EuZnIn12Se7S7 (R3, No. 146) / r²SCAN+rVV10 / crystal density 4.95 g/cm3 / E_compound − E_competing phases 163 meV per atom / cohesive energy 3.39 eV/atom
GeSiTe3 (P-31m), (10-12) surface / r²SCAN+rVV10 / surface energy per unit area 0.29 J/m2
TiSi39C40 (Cm, No. 8) / OFR2 / magnetic moment 0.00 μB per atom
PbYBi10OSe8 (Cm, No. 8), (001)-oriented surface / DFT-r2SCAN / non-dissociative H2O adsorption energy with the r2SCAN functional -0.99 eV
Cd2Si2AsP3 (C2, No. 5), (101)-oriented surface / DFT-r2SCAN / surface energy per unit area 0.78 J/m2
Mn-Fe-Pt compound MnFe3Pt5 (Cm, No. 8) / DFT-r2SCAN / computed electronic band gap 0.00 eV
cadmium arsenide CdAs4 (P21/c, No. 14) / DFT-r2SCAN / computed electronic band gap 0.00 eV
palladium selenide Pd3Se8 (P1, No. 1) / DFT-r2SCAN / modulus of elasticity in shear 14 GPa / modulus of elasticity 35 GPa
potassium osmium oxide K2Os2O9 (P-1, No. 2) / DFT-r2SCAN / enthalpy of formation -1.33 eV/atom
dicalcium cuprate (Ca2CuO3) (Immm, No. 71) / DFT-r2SCAN / modulus of elasticity in shear 71 GPa / modulus of elasticity 179 GPa
zinc beryllium selenide ZnBe3Se4 (C2, No. 5) / derived from a search for surface states (r²SCAN+rVV10) (remark: may differ on a face or cut of like energy) / fraction of the bulk semilocal band gap retained at the surface 92 %
Gd4Lu2Al9SiO23N (C2) / an estimate of Ce³⁺'s light (r²SCAN+U ΔSCF and a learned potential's force constants) / Ce(III) luminescence Stokes shift (est.) 0.36 eV / estimated spectral width of each of the two luminescence bands of trivalent cerium at 300 K 265 meV